1. FeNb$_{2}$V$_{3}$ in R-3m, No. 166, molybdenum incorporated on the iron sublattice, site fraction 1/4: r²SCAN electronic density of states near the Fermi level (within about 0.4 eV) 0.807 states/eV per atom
2. NpAs$_{2}$ (neptunium diarsenide) in P4/nmm, No. 129, neutral arsenic vacancy defect (5-fold site), 24-atom supercell: LDA electronic density of states near the Fermi level (within about 0.4 eV) 2.154 states/eV per atom, spin polarisation near the Fermi level 81.55 %, total magnetic moment per cell 24.57 μB, highest spin magnetic moment among all atomic sites 3.187 μB
3. YZnSn2 in P4/nmm, (100) surface, 6.5 Å film: r²SCAN electronic density of states near the Fermi level (within about 0.2 eV) 0.615 states/eV per atom
4. Co$_{2}$CrTi in P4/mmm, No. 123, neutral chromium vacancy defect, 32-atom supercell: r²SCAN (remark: doubtful) electronic density of states near the Fermi level (within about 0.4 eV) 0.511 states/eV per atom, spin polarisation near the Fermi level 46.98 %, total magnetic moment per cell 27.53 μB, highest spin magnetic moment among all atomic sites 2.483 μB
5. Be$_{2}$CaN$_{2}$ in I4/mcm, No. 140: PBEsol V/N 10 Å³ per atom [observed: volume 10.64 Å³/atom (diffraction)]
6. CoMnNi$_{6}$ in C2/m, No. 12, neutral nickel vacancy defect (next to 1 Co, 3 Mn and 8 Ni), 32-atom supercell: PBEsol electronic density of states near the Fermi level (within about 0.4 eV) 1.333 states/eV per atom, spin polarisation near the Fermi level -37.94 %, total magnetic moment per cell 33.66 μB, highest spin magnetic moment among all atomic sites 3.205 μB
7. HfNi2Cu in I4/mmm, (100) surface, 7.5 Å film: HISS+SOC (remark: doubtful: it includes the strain energy of another functional's geometry) surface energy per unit area 2.3 J/m^2
8. Cu2ZnGeS2Te2 in Fmm2, Bi substituting for Ge, 1 in 4: BEEF-vdW electronic density of states near the Fermi level (within about 0.4 eV) 0.262 states/eV per atom